DFT results

Within GFN1-xTB (tight binding), monoclinic Mo4S5Se3 (Cm, monoclinic) (-2.4% biaxial strain in the (100) plane) (remark: doubtful: it relaxed to a cell whose proportions differ from the given one's by over 8%) is found to have a volume per atom of 17.9 Å³ per atom.
Within PBEsol, HfTa4C5 (C2/m) is found to have a lattice constant a of 10.49 Å, a b-axis lattice constant of 3.160 Å, a length of lattice vector c of 7.747 Å, a density of 14.30 g cm⁻³, a mean NN distance of 2.221 Å and an angle β between the conventional lattice vectors a and c of 119.5 °.
hexagonal WMo3Co4 (P-6m2, hexagonal) was studied in MACE-MPA-0 (machine-learned potential), where its lowest q = 0 optical phonon frequency ν_opt (minus sign if imaginary) equals 40.50 1/cm.
trigonal CdZnSSe (P3m1, trigonal) (-1.6% uniaxial strain along [0001]) was studied in Stillinger-Weber (force field), where its volume per atom equals 23.4 Å³ per atom.
orthorhombic WMoN2 (Pmm2, orthorhombic) (-1% biaxial strain in the (100) plane) was studied in PBE, where its density of states N(E) averaged over approximately EF ± 0.2 eV equals 0.529 states/eV per atom, its strain-induced change in total energy equals 4.781 meV per atom and its mean in-plane stress σ∥ (positive = tensile) equals -7.558 GPa.
Within PBE, hexagonal SnS (P-6m2, hexagonal) is found to have a volume per atom of 24.9 Å³ per atom. Experimentally, SnS (Pnma) has a volume of 24.31 Å³/atom (diffraction).
Within LDA, Nb2MnCoSb2 (R3m) (remark: doubtful: it includes the strain energy of another functional's geometry) is found to have an E_f of -0.37 eV per atom.
trigonal MgSnN2 (P3m1, trigonal) was studied in r2SCAN, where its E_f equals -0.37 eV per atom.
rhombohedral CuAlTi2O6 (R3, rhombohedral) (-3% uniaxial strain along [1-100]) was studied in r2SCAN, where its volume per atom equals 9.7 Å³ per atom.
rhombohedral Li4AgCuSb2 (R3m, rhombohedral) was studied in LDA (remark: doubtful: it includes the strain energy of another functional's geometry), where its E_f equals -0.44 eV per atom.
tetragonal Mg2HfZrO6 (P4/mmm, tetragonal) was studied in r2SCAN, where its calculated energy band gap equals 1.45 eV.
Within PET-OMat-S (machine-learned potential), cubic In3GaP4 (P-43m, cubic) (-3.6% uniaxial strain along [110]) is found to have a strain-induced change in total energy of 9.776 meV per atom and a stress along the uniaxial loading direction (positive for tension) of -3.533 GPa.
Sn3SiO8 (C2/m) was studied in PET-OMat-S+D3(BJ) (machine-learned potential), where its volume per atom equals 11.1 Å³ per atom.
Within RPBE, guanajuatite (Bi2Se3) is found to have an electron band mass of 0.28 mₑ. When Bi2Se3 (R-3m) is measured, the electron mass is 0.16 m_e (density-of-states, from transport, extrapolated to band edge).
tetragonal Sr2HfO4 (I4/mmm, tetragonal) (on the lattice of Sr2TiO4) was studied in PBEsol (remark: without LO-TO splitting), where its highest optical phonon frequency at Γ equals 829 1/cm.
tetragonal Ba2FeSnO6 (P4/mmm, tetragonal) (-2.25% uniaxial strain along [001]) was studied in PBEsol, where its total magnetic moment per atom equals 0.35 μB/atom.